Computed values

TaMo3Se8 (#44) / rev-vdW-DF2 / density of states within about 0.4 eV of the Fermi level: 0.347 states/eV per atom
ordered Ba0.5Sr1.5YO3 (#5) / DFT (PBEsol) / density: 5.827 g/cm³ / mean distance to the nearest neighbour: 2.402 Å / lattice constant a: 6.144 Å / lattice constant b: 10.84 Å / lattice constant c: 6.139 Å / β of the conventional cell: 110.1 °
4Hc-TaSe2 / BEEF-vdW / volume: 24.0 Å³ per atom [experiment: volume = 21.75 Å³/atom (diffraction)]
Cu3Au-type PtNi3 / optB86b-vdW+SOC / net magnetic moment: 0.53 μB per atom [experiment: saturation moment per atom = 0.38 μB (Cu3Au type (L1_2), ordered, annealed, ordered; extrapolated to 0 K)]
TiRuRhAl (#216), -2.4% biaxial strain in the (110) plane / DFT (LDA) / volume: 13.0 Å³ per atom
Sr6Ca6SnSi5 (#174), +1.5% biaxial strain in the (0001) plane / DFT (r2SCAN) / strain normal to the (0001) plane: -0.927 %
Cd4OS3 (#31) / PBEsol+D3 (remark: doubtful: it includes the strain energy of another functional's geometry) / formation energy: -0.78 eV per atom
Mn2FeGa3 (#123), on the lattice of Mn2FeAl3 / PBEsol+DMFT / largest lasting moment of a d shell in the paramagnet: 2.252 μB / largest instantaneous moment of a d shell: 2.779 μB
Nb5Te4 (#87), +3.38% shear strain between [001] and [100] / WC / calculated band gap: 0.00 eV
Pb3Ge5Se2Te6 (#8), -0.5% uniaxial strain along [100] / DFT (PBEsol) (remark: doubtful: the gap is so narrow that the bands may be inverted) / mean electron effective mass: 0.19 electron masses
Zn5In2S8 (#119), -1.6% uniaxial strain along [110] / hybrid DFT (HSE06) / lattice constant a: 7.689 Å / lattice constant c: 11.07 Å / density: 4.126 g/cm³ / mean distance to the nearest neighbour: 2.342 Å / shortest distance from S to its first shell of neighbours: 2.308 Å / longest distance from S to its first shell of neighbours: 2.507 Å
CoPtAl6 (#187) / DFT (r2SCAN) / density of states within about 0.2 eV of the Fermi level: 0.322 states/eV per atom
Co2TiSi2 (#139) / PET-OMat-S (machine-learned potential) (remark: without LO-TO splitting) / highest zone-center phonon frequency: 528 cm⁻¹
Bi2Ge2Se7 (C2/m) / DFT (PBEsol) / density of states within about 0.4 eV of the Fermi level: 0.351 states/eV per atom
Ni8CuAg (#83) / DFT (PBEsol) / formation energy: 0.11 eV per atom
LuAgO2 (#194) / MACE-MPA-0 (machine-learned potential) / volume: 15.8 Å³ per atom
Cd3MgZn2Se5Te (Cm), +2.25% shear strain between [100] and [010] / DFT (r2SCAN) / mean electron effective mass: 0.12 electron masses
Ti4PbSiC2 (P-6m2) / DFT (LDA) / density of states within about 0.2 eV of the Fermi level: 0.395 states/eV per atom
ordered Cd0.75Mg0.25Se (#160) / DFT (r2SCAN) / hole mass (harmonic mean over directions): 0.323 m_e / shear modulus (Hill average): 15.76 GPa / Young's modulus (Hill average): 42.85 GPa / elastic constant C11: 77.01 GPa / elastic constant C12: 40.30 GPa
tetragonal ZnV2O4 / WC / calculated band gap: 0.00 eV
Ga2TeSe (P63mc), +1.6% biaxial strain in the (0001) plane, other dimensions held / r²SCAN+D3(BJ) / energy relative to the unstrained cell: 4.422 meV/atom / mean in-plane stress, positive in tension: 1.674 GPa
VNi2Te6 (#12), at 3 GPa / HSE12s / largest spin moment on one atom: 1.990 μB
Zr2Ag2In3Sn (#69) / r²SCAN+SOC / density of states within about 0.2 eV of the Fermi level: 0.340 states/eV per atom
Cu2MgSnS2Se2 (#5) / PET-OMAD-S (machine-learned potential) (remark: without LO-TO splitting) / highest zone-center phonon frequency: 342 cm⁻¹
InBi2 (#191), +1.6% uniaxial strain along [1-100], other dimensions held / optB88-vdW / density of states within about 0.2 eV of the Fermi level: 0.537 states/eV per atom
Ag3InSe2 (R32) / SevenNet-l3i5 (machine-learned potential) (remark: without LO-TO splitting) / highest zone-center phonon frequency: 145 cm⁻¹
Ag2CaI4 (#12) / PET-OMAD-S (machine-learned potential) / shear modulus (Hill average): 4.94 GPa / Young's modulus (Hill average): 13.40 GPa / Poisson's ratio (Hill average): 0.356 / longitudinal speed of sound in a polycrystal: 2.080 km/s / transverse speed of sound in a polycrystal: 0.983 km/s / elastic Debye temperature: 100.2 K
Hf6Zn7 (#166) / MACE-MPA-0 (machine-learned potential) / formation energy: -0.19 eV per atom
Sr4SO3 (P-43m) / MS-B86bl / volume: 25.7 Å³ per atom
TaRu3 (#139) / MACE-MPA-0 (machine-learned potential) / volume: 14.8 Å³ per atom
MgCN2 (#194) / hybrid DFT (HSE06) / calculated band gap: 4.94 eV
ordered Ga0.4Al0.6P0.2As0.8 (#44) / evGW0@PBEsol / calculated band gap: 1.98 eV